Simulation summary

With HSE06 hybrid DFT, we obtain for CsFeO2 [P212121] a calculated minimum direct band gap of 4.82 eV, a density of 4.89 g/cm3 and a formation energy with respect to competing phases of -121 meV per atom.

With PBEsol+DMFT at 600 K with a fixed double counting, paramagnetic, we obtain for VMnC [P4/nmm] (double counting: fixed, bands: pbesol, kelvin: 600) a gap in the paramagnetic DMFT spectral function of 0.0 eV, a largest dynamically screened local magnetic moment along a single axis in the paramagnetic phase (DMFT) of 2.57 μ_B and a largest equal-time local moment along one axis in DMFT of 3.08 μ_B.

Calculations on LiCuMgCrO4 [P2/m] with r2SCAN+U (remark: the magnetic order is undecided) yield a maximum local magnetic moment of 2.44 μ_B, a spontaneous magnetization of 0.11 T and an energy gain of the FM state over the most stable alternative spin configuration of -28 meV per magnetic atom.

With r2SCAN meta-GGA, we obtain for SrGa2GeN4 [Cc] a formation energy per atom of -0.64 eV atom⁻¹.

With r2SCAN+U, we obtain for BaNi2Cl6 [P21/c] a formation energy per atom of -1.64 eV atom⁻¹.

With r2SCAN+rVV10, we obtain for ordered In0.5Ga0.5Sb2 [Cm] an average volume per atom of 31.1 Å³ per atom.

Calculations on NiSi2S5 [Pmma] with r2SCAN+rVV10 yield an average volume per atom of 20.5 Å³ per atom.

Calculations on BiSbS3 [Pnma] with HSE06, with r2SCAN's spin-orbit correction yield a calculated bandgap of the PV cell absorber of 1.31 eV.

Calculations on CsAu [P63/mmc] with r2SCAN meta-GGA yield an average volume per atom of 59.9 Å³ per atom. As measured, CsAu (Pm-3m) has a volume of 38.71 Å³/atom (diffraction).

With r2SCAN meta-GGA, we obtain for the (110) surface of ScPt2Zn [Fm-3m] a work function φ of 4.22 eV.

Calculations on TiCo2Zn [Fm-3m] with r2SCAN meta-GGA yield a shear modulus G of 86 GPa and an E-modulus of 215 GPa.

With r2SCAN meta-GGA, we obtain for a (010)-oriented surface of Ti5Fe6Ga [Cmmm] (non-spin-polarized) a surface energy γ of 2.75 J m⁻².

With r2SCAN meta-GGA, we obtain for ScTi2Mn [F-43m] (non-spin-polarized) a formation energy per atom of 0.34 eV atom⁻¹.

Calculations on CoC [P-3m1] with r2SCAN+rVV10 yield an average volume per atom of 9.6 Å³ per atom.

With rev-vdW-DF2, we obtain for CH2ClF [P21] an average volume per atom of 13.4 Å³ per atom. In the lab, it shows a volume of 13.39 Å³/atom (30 K, diffraction).

Calculations on Fe6Cu2Al [R-3] with r2SCAN meta-GGA yield a maximum local magnetic moment of 2.62 μ_B, a spontaneous magnetization of 1.63 T, a magnitude of the spin polarisation of the Fermi-level density of states of 52 % and an energy gain of the FM state over the most stable alternative spin configuration of 58 meV per magnetic atom.

With r2SCAN meta-GGA, we obtain for rutile NiO2 a formation energy per atom of -0.76 eV atom⁻¹.

With r2SCAN meta-GGA, we obtain for Mn11Pb2As6 [P-3m1] a net spin moment of 0.00 μB per atom.

Calculations on CaY5Ni2N6 [P4mm] with DFT (PBEsol) yield a shear modulus G of 91 GPa and an E-modulus of 228 GPa.

Calculations on CuBe2GaS4 [I-4] with HSE06 hybrid DFT yield a calculated minimum direct band gap of 3.38 eV.

Calculations on Pt2MoO7 [P21/c] with r2SCAN meta-GGA yield a formation energy per atom of -1.12 eV atom⁻¹.

Calculations on Fe2VO5 [Cc] with r2SCAN+U yield a maximal altermagnetic spin-splitting energy of 0.20 eV, a mean altermagnetic spin-splitting energy ⟨ΔE⟩ of 0.026 eV and an energy gain of the most stable altermagnetic configuration over the lowest non-altermagnetic one of 29.1 meV per magnetic atom.

With r2SCAN meta-GGA, we obtain for delafossite YCuO2 [R-3m] a formation energy per atom of -2.59 eV atom⁻¹.

With r2SCAN meta-GGA, we obtain for MnCoGe2 [P21/m] (remark: the magnetic order is undecided) a net spin moment of 1.03 μB per atom.